DFT results

crystal, space group, case, method, result, experiment
NiSi2P3, Imm2, -, "r²SCAN, Reuss's bound at 300 K", r2SCAN Reuss-averaged bulk modulus at 300 K 112.1 GPa, -
MgRh2Si, Fm-3m, -, r²SCAN, bulk resistivity at room temperature 6.5 μΩ·cm, -
CaPt2O4, P42/mmc, -, r²SCAN, "ωp,mid/ωp,max (principal values) 1; avg. imaginary dielectric constant from band-to-band transitions (800–2500 nm) 19.5; mean absorption cross section per unit volume of a small sphere in water at wavelengths from 700 to 1350 nm 12.7 μm² per μm³; mean absorption cross section per unit volume of a small sphere in water at wavelengths from 400 to 700 nm 34.6 μm² per μm³", -
Be2ZrN2, P-3m1, -, r²SCAN+rVV10, volume per atom 8.5 Å³/atom, -
ScN6, P63/m, -, "r²SCAN, from the optical spectrum", intraband plasma energy ħω_p 1.56 eV, -
LaIrSi2P, I4mm, -, r²SCAN, logarithmic average phonon frequency ω_log in r2SCAN 19.2 meV; r2SCAN London penetration depth λL in the clean limit 60 nm; coherence length ξ of the defect-free superconductor calculated with the r2SCAN functional 308 nm; relative spread of the superconducting gap Δk across the Fermi surface in r2SCAN 34 %; electron–phonon coupling constant times mean square phonon energy in r2SCAN 331 meV², -
PdAuAl4, I41/amd, -, r²SCAN, width of the transparency window above the lowest plasmon 0.00 eV; hyperbolic bandwidth 0.00 eV; metric chroma (C*) 58; L* 88; redness (a*) 2; b* 58, -
Na3MoO4Cl, P-43m, -, r²SCAN, volume per atom 17.6 Å³/atom, "Na3MoO4Cl (P4/nmm): volume = 16.66 Å³/atom (296 K, diffraction)"
PbBeF4, I41/a, temperature: 300, "Boltzmann equation in PET-MAD, on a structure that the potential relaxed and DFT didn't", "MLIP-BTE fraction of phonon thermal conductivity arising from intermode tunneling at 300 K 32 %; relative weight of the four-phonon channel in the scattering of phonons that carry heat, from MLIP-based Boltzmann transport at 300 K 17 %; MFP below which phonons contribute 50% of κ_lat at 300 K (ML potential, BTE) 2.5 nm", -
Y3MgN, Cmcm, -, r²SCAN+rVV10, crystallographic density Dx 4.31 g/cm³; E_compound − E_competing phases 82 meV atom⁻¹; cohesive energy per atom 4.71 eV atom⁻¹; total DOS at the Fermi energy 0.71 per eV per atom, -
InTiTaO6, P42nm, -, evGW0, calculated band gap 4.40 eV, -
NaAgO, I4/mmm, -, r²SCAN, net magnetization 0.00 μ_B/atom, -
Hg3RhSe2F5, Cm, -, mBJ, calculated minimum direct gap minus fundamental gap with the modified Becke–Johnson potential 0.00 eV, -
LiB2O3F, R3, element: F, "r²SCAN, harmonic", one-dimensional root-mean-square displacement of fluorine at 298 K from r2SCAN 0.175 Å, -
beta-platinum(II) iodide, -, -, r²SCAN+D4, formation energy from the elements -0.13 eV atom⁻¹, PtI2 (phase not stated): formation enthalpy = -17.15 kJ/mol (298 K)
AcCuBi2, P4/nmm, -, r²SCAN+rVV10, formation energy from the elements -0.62 eV atom⁻¹, -
LaB3N4, P-62c, -, r²SCAN, net magnetization 0.00 μ_B/atom, -
Cs2PdC2, P-3m1, -, r²SCAN, net magnetization 0.00 μ_B/atom, -
ScTi3CN3, Pm-3m, -, r²SCAN, net magnetization 0.00 μ_B/atom, -
Ti3Te, I4/mmm, -, "a learned potential, which relaxed it where DFT didn't", "MLIP-relaxed volume 17.60 Å³/atom; formation energy (MLIP relaxation, no DFT) -0.270 eV atom⁻¹; MLIP E_hull (MLIP-relaxed structure) 156 meV atom⁻¹", -
Ca3IrPt2Cd3, P-62m, -, r²SCAN, net magnetization 0.00 μ_B/atom, -
perovskite iron(II) titanate, -, -, r²SCAN+U, crystallographic density Dx 4.96 g/cm³; E_compound − E_competing phases 63 meV atom⁻¹, "FeTiO3 (rhombohedral, R-3): density = 4.72 g/cm³ (298 K)"
KBrCl2, Pa-3, -, r²SCAN, electronic contribution to the dielectric constant from r2SCAN 3.05, -
Lu2MgSe4, Fd-3m, -, r²SCAN, high-frequency dielectric constant ε∞ 5.71, -